Calculated properties

Within PET-MAD-S 1.6 (machine-learned potential), ScGaAl2N4 (Pm) (P = 4 GPa) is found to have an average volume per atom of 11 Å3/atom.
SrMgZn2Ge2 (P-3m1) (ε_biax = -2.4% in the (0001) plane, all other strains zero) was studied in DFT-HSE06 (remark: without LO-TO splitting), where its top zone-centre optical mode equals 252 cm⁻¹.
Within DFT-r2SCAN, Pd3MgO6 (Cmmm) is found to have a formation energy from the elements of -1.1 eV per atom.
Within DFT-r2SCAN, Ba2CdSeO6 (Fm-3m) is found to have an electron band mass of 0.21 m_0.
Li2BaSe2 (P-3m1) (in the unit cell of Li2BaS2) was studied in DFT-HSE06, where its computed lowest direct band-gap energy E_dir equals 3.650 eV.
InGaPSb (Pmm2) (+3% uniaxial strain along [100]) was studied in vdW-DF2 (remark: without LO-TO splitting), where its top zone-centre optical mode equals 266 cm⁻¹.
Within DFT-PBEsol, Zr3Au6Fe2Co (C2/m) is found to have a lowest ω_opt(Γ) (< 0 if imaginary) of 51.02 cm⁻¹.
Within HSE06+D3, SO2 (Aea2) (at 3 GPa) is found to have a computed bandgap of 3.9 eV.
CdSiN2 (R-3m) was studied in DFT-PBEsol, where its average volume per atom equals 15 Å3/atom.
ordered Zn0.75Cd0.25Te (Amm2) was studied in bond-order (force field), where its average volume per atom equals 31 Å3/atom.
Within DFT-PBEsol, NaLaZrO4 (P4/nmm) is found to have an electron band mass of 1.00 m_0.
Within HISS, CoFeSb (P4/nmm) is found to have a total magnetic moment per atom of 1.5 Bohr magnetons per atom.
HfCrN (P4/nmm) was studied in SCAN, where its average volume per atom equals 12 Å3/atom.
Within r²SCAN+rVV10, Y3Au2CuAl3 (P-62m) is found to have an average volume per atom of 20 Å3/atom.
Within DFT-HSE06, Ta2CrIr (P4/mmm) is found to have a formation energy from the elements of -0.2 eV per atom.
SrCa2In3Bi6 (C2/m) was studied in PET-MAD-S 1.6 (machine-learned potential), where its average volume per atom equals 30 Å3/atom.
stannite Cu2HgSiTe4 (I-42m) (+3% isotropic strain within the (110) plane) was studied in DFT-r2SCAN, where its lowest ω_opt(Γ) (< 0 if imaginary) equals 34.06 cm⁻¹.
Within DFT-HSE06, zinc-blende Si0.5Ge0.5 (uniaxial ε_[001] = +3.6%, ε⊥ = 0) (remark: without LO-TO splitting) is found to have a top zone-centre optical mode of 409 cm⁻¹. As measured, Si0.5Ge0.5 (diamond-type random alloy, Fd-3m) has a highest zone-centre phonon of 490 cm⁻¹ (film, 300 K, Raman scattering).
Within r²SCAN-L, Li2Ge4Sb5As (Cm) (remark: doubtful: it includes the strain energy of another functional's geometry) is found to have a formation energy from the elements of -0.1 eV per atom.
RuPdSi (F-43m) was studied in DFT-PBEsol (remark: without LO-TO splitting), where its top zone-centre optical mode equals 370 cm⁻¹.
Within DFT-r2SCAN, Zr2NbSb (Ama2) is found to have a density of 7.928 g/cm^3, an average nearest-neighbor distance of 2.812 angstrom, an a of 5.493 angstrom, a lattice constant b of 7.878 angstrom, a unit cell dimension c of 7.688 angstrom and an avg. NN distance at the Zr site (14 neighbors) of 3.201 angstrom.
BeCdO2 (I-42d) (P = 12 GPa) was studied in r²SCAN+D3(BJ)-ATM, where its lowest ω_opt(Γ) (< 0 if imaginary) equals 127.8 cm⁻¹, its average high-frequency dielectric constant equals 4.207, its direction-averaged n(0) equals 2.051 and its optical anisotropy Δn (ne − no) equals -0.002.
Within DFT-HSE06, Mg2NbIn (P4/mmm) is found to have an average volume per atom of 20 Å3/atom.
TiTaWMo (Pm) was studied in PET-OMat-S (machine-learned potential), where its average volume per atom equals 17 Å3/atom.